Computed values

We ran vdW-DF2 on Sr₄GeSe₅ (space group I4, #79) and found that its volume is 32.1 Å³ per atom. When Pd₄Ni (space group Fmmm, #69) is calculated with EAM (force field), the volume is 14.1 Å³ per atom. We ran PET-OMat-S (machine-learned potential) on Sc₂ZrPdCu₂Al₃ (space group Amm2, #38) and found that its volume is 17.2 Å³ per atom. We ran hybrid DFT (HSE06) on BeMn₃Se₄ (space group R3m, #160) (remark: not the ground state) and found that its volume is 24.0 Å³ per atom. When B2 TiRu (space group Pm3̄m, #221) (ε_[111] = -1.5%, uniaxial) is calculated with DFT (r2SCAN), the volume is 14.3 Å³ per atom. When unstrained TiRu (Pm-3m) is measured, the volume is 14.47 Å³/atom (diffraction). We ran rev-vdW-DF2 on CuAl₄ (space group R3̄m, #166) and found that its volume is 15.3 Å³ per atom. We ran DFT (LDA) on MgMoIr₂ (space group P4/mmm, #123) and found that its volume is 14.5 Å³ per atom. When ZnCd₄S₂Se₃ (space group R3m, #160) (biaxially strained by +1% in the (0001) plane) is calculated with hybrid DFT (HSE06), the volume is 26.7 Å³ per atom. When Hg3ZnS2Te2 (space group Pmm2) is calculated with PET-OMat-S+D3(BJ) (machine-learned potential), the volume is 28.5 Å³ per atom. We ran MACE-MPA-0 (machine-learned potential) on strontium aluminate (space group Pnma, #62) and found that its volume is 10.5 Å³ per atom. Experiment gives SrAl2O4 (P21) a volume of 13.71 Å³/atom (diffraction). When Cd₂ZnO₃ (space group Cc, #9) (under an applied pressure of 2.5 GPa) is calculated with hybrid DFT (HSE06), the volume is 14.4 Å³ per atom. We ran hybrid DFT (HSE06) on TaHfMoRh (space group P4mm, #99) and found that its volume is 16.9 Å³ per atom. When Cu₂CdGeS₂Se₂ (space group Fmm2, #42) is calculated with DFT-PBEsol, the volume is 20.9 Å³ per atom. We ran DFT-PBEsol on BaSiN₂ (space group I4̄2d, #122) and found that its volume is 14.2 Å³ per atom. Experiment gives BaSiN2 (Cmce) a volume of 15.09 Å³/atom (150 K, diffraction). We ran rVV10 on VWO5 (space group P4/n) and found that its volume is 13.6 Å³ per atom. We ran optB88-vdW on hexagonal Ni₃Sn (biaxially strained by +0.8% in the (0001) plane) and found that its volume is 13.1 Å³ per atom. Experimentally, unstrained Ni3Sn (P63/mmc) has a volume of 12.89 Å³/atom (diffraction). We ran hybrid DFT (HSE06) on V2GeO (space group R3m) (remark: doubtful: the cell isn't fully relaxed) and found that its volume is 11.2 Å³ per atom. When K₅InO₂S (space group P4/mmm, #123) is calculated with hybrid DFT (HSE06), the volume is 29.4 Å³ per atom. We ran r2SCAN50 on CuAgCdSnSSe3 (space group P1) and found that its volume is 25.1 Å³ per atom. When ordered Ta₀.₅Nb₀.₅C (space group I4₁/amd, #141) is calculated with PET-OMat-S (machine-learned potential), the volume is 11.3 Å³ per atom. When HfTi2S3Se3 (space group P3m1) is calculated with rVV10, the volume is 22.2 Å³ per atom. We ran MS-PBEl on zinc blende ZnS (space group F4̄3m, #216) (biaxially strained by -2% in the (110) plane) and found that its volume is 19.6 Å³ per atom. In the lab, unstrained ZnS (F-43m) shows a volume of 19.84 Å³/atom (diffraction). We ran PET-OMat-S (machine-learned potential) on Ru2CuAl9 (space group P-3m1) and found that its volume is 14.5 Å³ per atom. We ran PET-OMat-S (machine-learned potential) on MgNbCo₂ (space group P4/mmm, #123) and found that its volume is 14.5 Å³ per atom. We ran EAM (force field) on MgZrPdAg (space group F4̄3m, #216) and found that its volume is 18.8 Å³ per atom. We ran PET-OMAD-S (machine-learned potential) on CaZnSn (space group P4/nmm, #129) and found that its volume is 23.7 Å³ per atom. In the lab, CaZnSn (P63mc) shows a volume of 23.86 Å³/atom (diffraction). We ran r2SCAN0 on CdHg2ZnTe4 (space group Pmm2) and found that its volume is 33.0 Å³ per atom. When CdAlSiN₃ (space group P2₁, #4) is calculated with HSEsol, the volume is 11.1 Å³ per atom. When ScAuO₂ (space group R3̄m, #166) is calculated with DFT (r2SCAN), the volume is 13.9 Å³ per atom. We ran DFT-PBEsol on AgCu₂Al (space group P4/mmm, #123) and found that its volume is 13.5 Å³ per atom. When Zr2LiAu (space group P4/mmm) is calculated with PET-MAD-S 1.6 (machine-learned potential) (remark: doubtful: it relaxed to a cell whose proportions differ from the given one's by over 8%), the volume is 18.9 Å³ per atom. When K₂Li₂SeTe (space group P4mm, #99) (ε_[110] = -1.2%, uniaxial) is calculated with HISS, the volume is 26.9 Å³ per atom.